DFT results

silicon(IV) oxide [P2₁3]
functional: BKS (force field)
cell volume per atom: 14.1 Å³ per atom
measured: volume = 15.29 Å³/atom (diffraction)

AuAg₂In₃ [Amm2], +2% uniaxial strain along [100]
functional: DFT-LDA
cell volume per atom: 19.4 Å³ per atom

K2NiF6 [Fm-3m]
functional: GGA-PBE
cell volume per atom: 15.7 Å³ per atom

indium metal [Pmmn], at 1 GPa
functional: vdW-DF2
cell volume per atom: 32.4 Å³ per atom
measured: In (I4/mmm) at ambient pressure: volume = 26.02 Å³/atom (diffraction)

ordered GaP₀.₂As₀.₈ [I4̄], -1.5% biaxial strain in the (001) plane
functional: PET-OMat-S (machine-learned potential)
cell volume per atom: 22.8 Å³ per atom

W₂TaReS₈ [P6̄m2], -1% uniaxial strain along [11-20]
functional: PBE+D3(BJ)
cell volume per atom: 17.6 Å³ per atom

AuCu3-type ScIn₃ [Pm3̄m]
functional: GGA-PBEsol
cell volume per atom: 22.1 Å³ per atom
measured: volume = 22.18 Å³/atom (diffraction)

KAgIn2Se4 [I-4], at 8 GPa
functional: GGA-PBE
cell volume per atom: 24.0 Å³ per atom

Na₂CuNbO₄ [P6̄m2], at 6 GPa
functional: MACE-MPA-0 (machine-learned potential)
cell volume per atom: 12.6 Å³ per atom

niobium monophosphide [P6̄m2], -0.75% biaxial strain in the (10-10) plane
functional: SCAN
cell volume per atom: 15.8 Å³ per atom

C₃Si₅ [Pm]
functional: GGA-PBEsol
cell volume per atom: 12.5 Å³ per atom

ordered In₀.₂₅Ga₀.₇₅As₀.₅Sb₀.₅ [Pm], -1% biaxial strain in the (001) plane
functional: CHGNet 0.3.0+D3(BJ) (machine-learned potential)
cell volume per atom: 26.7 Å³ per atom

K2FeV2O7 [P-421m]
functional: PBE+U
cell volume per atom: 18.0 Å³ per atom

LiBa₂Mn₃O₆ [Fmmm]
functional: PBE+U
cell volume per atom: 14.7 Å³ per atom

chromium(II) hydride [I4/mmm]
functional: r²SCAN
remark: doubtful: it relaxed to a cell whose proportions differ from the given one's by over 8%
cell volume per atom: 6.7 Å³ per atom

ordered W₀.₅Mo₀.₅SeTe [P3m1]
functional: DFT-LDA
cell volume per atom: 21.8 Å³ per atom

bridgmanite (magnesium metasilicate)
functional: DFT-LDA
cell volume per atom: 8.0 Å³ per atom
measured: volume = 8.13 Å³/atom (diffraction)

zinc-blende indium monoantimonide [F4̄3m], -1% uniaxial strain along [001]
functional: PBE+D3(BJ)
cell volume per atom: 35.0 Å³ per atom
measured: unstrained InSb (F-43m): volume = 34.12 Å³/atom (diffraction)

In3GaN4 [Pm], +3% uniaxial strain along [010]
functional: GGA-PBEsol
cell volume per atom: 14.5 Å³ per atom

Pb₂CGe [P6̄m2]
functional: rev-vdW-DF2
cell volume per atom: 26.2 Å³ per atom

ordered Sn₀.₇₅Si₀.₂₅O₂ [Cmmm], +3% biaxial strain in the (100) plane
functional: rigid-ion Morse (force field)
cell volume per atom: 11.4 Å³ per atom

ordered W₀.₃₇₅Mo₀.₆₂₅N [Cm], +1% biaxial strain in the (001) plane
functional: GGA-PBE
cell volume per atom: 10.3 Å³ per atom

Fe₄PtNi₅ [P2/m], -4.5% biaxial strain in the (100) plane
functional: EAM (force field)
cell volume per atom: 10.8 Å³ per atom

GaTiTaO₆ [P4₂nm], at 5 GPa
functional: GGA-PBEsol
cell volume per atom: 10.5 Å³ per atom